Calculations on Co₃Ta in Pmma, no. 51 with r2SCAN yield a density ρ of 11.69 g/cm3, an energy relative to competing phases of 103 meV per atom, a cohesive energy of 5.53 eV/atom and a Fermi-level density of states of 0.73 per eV per atom. In the lab, Co3Ta (α, Cu3Au type, Pm-3m) shows a density of 12.25 g/cm³ (X-ray density, metastable phase, X-ray diffraction).

With r2SCAN, we obtain for FeCaAs₂ in P2₁/m, no. 11 a largest atom-resolved magnetic moment of 2.86 Bohr magnetons, a magnetisation μ0M of 0.00 T and a FM stabilisation energy against the most favourable competing order of -238 meV per magnetic atom.

Calculations on Y4O5 in P-1 with r2SCAN yield a density ρ of 4.81 g/cm3, an energy relative to competing phases of 55 meV per atom, a cohesive energy of 6.94 eV/atom and a Fermi-level density of states of 0.13 per eV per atom.

Calculations on MnCo₂SiO₆ in Pna2₁, no. 33 with r2SCAN+U yield a computed smallest direct band-gap energy Eg,dir of 1.64 eV.

Calculations on InC₂ in Immm, no. 71 with r2SCAN+rVV10 yield a formation energy from the elements of 0.2 eV/atom.

Calculations on Sn₂TlV₉ in P3̄c1, no. 165 with r2SCAN yield a cell volume per atom of 16 Å3/atom.

With DD-r2SCANH with spin-orbit coupling, we obtain for SrO in Pa-3 a computed bandgap of 5.6 eV. When SrO (Fm-3m) is measured, the band gap is 5.8 eV.

With r2SCAN, we obtain for Fe₁₇ZnMg₆O₃₁N in P1, no. 1 a computed bandgap of 0.5 eV.

With diffusion Monte Carlo on cohesion (with LDA's fixed nodes, against r2SCAN), we obtain for ScY₃O₆ in Ia3̄, no. 206 a DMC correction to E_coh of 0.03 eV/atom.

With G0W0 with spin-orbit coupling, we obtain for MgGeSb2 in I-42d a computed bandgap of 0.9 eV.

With r2SCAN+U, we obtain for V₂LiO₄ spinel a cell volume per atom of 10 Å3/atom. Experimentally, V2LiO4 (Fd-3m) has a volume of 10.00 Å³/atom (295 K, diffraction).

With r2SCAN+rVV10, we obtain for Ta₂ZrO₇ in P2₁/c, no. 14 a density ρ of 9.38 g/cm3, an energy relative to competing phases of 3 meV per atom and a cohesive energy of 7.59 eV/atom.

Calculations on Cu₃Pd₄Ni₂ in I4/mmm, no. 139 with r2SCAN yield a formation energy from the elements of -0.1 eV/atom.

With r2SCAN, we obtain for IrPt₂O₆ in P2/m, no. 10 a formation energy from the elements of -0.7 eV/atom.

With r2SCAN+U, we obtain for TiTbLa₂O₆ in Pmmm, no. 47 (remark: 4f moments left out) a largest atom-resolved magnetic moment of 0.40 Bohr magnetons, a magnetisation μ0M of 0.00 T and a FM stabilisation energy against the most favourable competing order of -165 meV per magnetic atom.

With r2SCAN+rVV10, we obtain for La₂GeTe₄ in P4̄m2, no. 115 a magnetization M of 0.0 Bohr magnetons per atom.

With r2SCAN+rVV10, we obtain for MnNbS2 in R3m a formation energy from the elements of -1.0 eV/atom.

Calculations on Ni3NbO6 in C2/c with r2SCAN+U yield a computed bandgap of 0.8 eV.

With r2SCAN, we obtain for Al2RuO6 in Pbcn a computed bandgap of 0.0 eV.

Calculations on NiLa₂Ba₂As₄ in Pmmn, no. 59 with r2SCAN (remark: the magnetic order is undecided) yield a magnetization M of 0.0 Bohr magnetons per atom.

With r2SCAN, we obtain for ZnCs₂SiS₄ in C2, no. 5 a modulus of rigidity (G) of 8 GPa and a modulus of elasticity of 20 GPa.

Calculations on the (112̄0) surface plane of rhombohedral CsGeBr₃ in R3m, no. 160 with r2SCAN+rVV10 yield a valence band maximum below the vacuum level of 5.5 eV.

Calculations on TeS7 in P21/c with r2SCAN+rVV10 yield a density ρ of 2.72 g/cm3, an energy relative to competing phases of 26 meV per atom and a cohesive energy of 2.98 eV/atom.

Calculations on the (110) surface plane of CsCl-type PdMg with r2SCAN yield a work function of 4.1 eV.